Calculated properties

Task: estimate the AK13 result for Mg2GeSiSb4 (I-4).
Answer: average electronic part of the relative permittivity 9.915 and long-wavelength refractive index n$_∞$ averaged over polarisation directions 3.149

Q: What does PBEsol give for GeO$_2$ (Pa$\bar{3}$) (remark: without LO-TO splitting)?
A: The highest-frequency Γ mode without LO–TO splitting is 685 cm-1.
Experimentally, GeO2 (rutile, P42/mnm) has a highest zone-centre phonon of 870 cm⁻¹ (single crystal, nonpolarized backscattering Raman).

Task: estimate the PBEsol result for gold nitride (Au$_3$N) (Pm$\bar{3}$m) (remark: without LO-TO splitting).
Answer: highest-frequency Γ mode without LO–TO splitting 455 cm-1

Q: What does HSE06 give for CaZnLaAg (P4mm)?
A: The B$_0$ is 38 GPa.

Q: What does r2SCAN give for barium lutetium fluoride (BaLuF$_5$) (P4/mmm) (remark: without LO-TO splitting)?
A: The highest-frequency Γ mode without LO–TO splitting is 451 cm-1.

Q: What does r2SCAN give for B3 AlSb?
A: The cell parameter a is 6.177 Å, the density is 4.191 g/cc, the average nearest-neighbor distance ⟨d$_{NN}$⟩ is 2.675 Å and the minimum nearest-neighbour distance for Al is 2.675 Å.
Experiment gives it a = 6.136 Å (sphalerite, 298 K) and a density of 4.26 g/cm³ (300 K).

Q: What does PBEsol give for palladium silver iodide (PdAg$_2$I$_6$) (P$\bar{3}$1m)?
A: The volume per atom is 30.2 Å³/atom.

Q: What does PBEsol give for CuInC$_4$N$_4$ (P$\bar{4}$3m)?
A: The volume per atom is 21.8 Å³/atom.

Q: What does r2SCAN give for ScB$_3$As$_4$ (P$\bar{4}$m2)?
A: The volume per atom is 16.3 Å³/atom.

Task: estimate the HISS+SOC result for ordered PbS$_{0.8}$Se$_{0.2}$ (R$\bar{3}$m) (remark: doubtful).
Answer: reciprocal of the direction-averaged inverse hole effective mass 0.079 m0

Q: What does DSH+SOC give for ordered In$_{0.4}$Al$_{0.6}$N (R3m) (at 5 GPa)?
A: The theoretical smallest valence-to-conduction band gap at the same k-point is 2.597 eV.

Task: estimate the DD-RSH-CAM result for Li2BaHfO4 (I-42m) (on the lattice of Li2BaTiO4).
Answer: theoretical bandgap energy 7.18 eV

Task: estimate the SG4 result for BaCaAs2 (P-6m2) (+2% uniaxial strain along [1-100], other dimensions held).
Answer: lowest zone-center optical phonon frequency (negative if imaginary) 88.79 cm-1

Q: What does HSE06 give for the Nb-Ag-Cu compound NbAgCu$_4$ (F$\bar{4}$3m) (remark: without LO-TO splitting)?
A: The highest-frequency Γ mode without LO–TO splitting is 342 cm-1.

Task: estimate the HSE06 result for Cs$_2$KRbAu$_2$P$_2$ (Pm).
Answer: smallest first-neighbour distance of phosphorus 2.402 Å and longest P bond length in the first coordination shell 2.403 Å

Task: estimate the PET-OMat-S (machine-learned potential) result for GaSiO3 (P-31m).
Answer: B$_0$ 137 GPa

Q: What does HSE06 give for Ag$_3$TeSe$_3$Br (R3m)?
A: The enthalpy of formation is -0.23 eV per atom.

Q: What does LDA give for ordered HfSi$_{0.75}$Ge$_{0.25}$ (Pmm2) (remark: doubtful: it includes the strain energy of another functional's geometry)?
A: The enthalpy of formation is -0.46 eV per atom.

Task: estimate the HSE06 result for rubidium iron selenide (RbFeSe$_2$) (C2/c) (+1.6% biaxial strain in the (010) plane, other dimensions held).
Answer: net magnetization 0.00 μB/atom

Q: What does vdW-DF2 give for thallium magnesium gallium chloride (TlMgGaCl$_6$) (P312) (remark: without LO-TO splitting)?
A: The highest-frequency Γ mode without LO–TO splitting is 280 cm-1.

Task: estimate the vdW-DF-C09 result for potassium calcium iodide (KCaI$_3$) (Cmcm).
Answer: volume per atom 38.2 Å³/atom

Q: What does HSE06+D3(BJ) give for Zr$_2$SSe$_2$Te (Cm) (-1.5% uniaxial strain along [010])?
A: The near-Fermi-level density of states (DOS, window half-width ≈ 0.2 eV) is 0.062 states/eV per atom, the strain energy is 1.936 meV per atom and the uniaxial tensile stress (negative in compression) is -1.627 GPa.

Q: What does PBEsol give for potassium silver platinum fluoride (KAgPtF$_6$) (P312)?
A: The enthalpy of formation is -1.68 eV per atom.

Task: estimate the PET-OMAD-S+D3(BJ) (machine-learned potential) result for Ga$_3$AlPAs$_3$ (Amm2) (+0.75% biaxial strain in the (001) plane).
Answer: lowest zone-center optical phonon frequency (negative if imaginary) 51.00 cm-1